Simulation summary

PBE predicts that Ge4 Si1 Sn1 (P3m1) (remark: without LO-TO splitting) has a top optical phonon of 368 cm-1.
rigid-ion Morse (force field) gives O10 Ti2 Zr3 (I4/mmm) (remark: without LO-TO splitting) a top optical phonon of 895 cm-1.
PBEsol gives O3 W1 (Pm-3m) (+2% uniaxial strain along [001]) (remark: without LO-TO splitting) a top optical phonon of 579 cm-1.
MACE-MPA-0 (machine-learned potential) predicts that Ag2 Ge1 Pb1 Te4 (Ama2) (remark: without LO-TO splitting) has a top optical phonon of 197 cm-1.
PBEsol predicts that Al2CTe (R3m) (remark: without LO-TO splitting) has a top optical phonon of 685 cm-1.
PBEsol gives anatase TiO2 (at 12 GPa) (remark: without LO-TO splitting) a top optical phonon of 662 cm-1. In the lab, TiO2 (anatase, I41/amd) at ambient pressure shows a highest zone-centre phonon of 639 cm⁻¹ (powder, Raman).
MACE-MPA-0 (machine-learned potential) gives a 2D sheet of C (remark: without LO-TO splitting) a top optical phonon of 1225 cm-1.
LDA predicts that Se1 Te1 Zn2 (P3m1) (+1% uniaxial strain along [0001]) (remark: without LO-TO splitting) has a top optical phonon of 218 cm-1.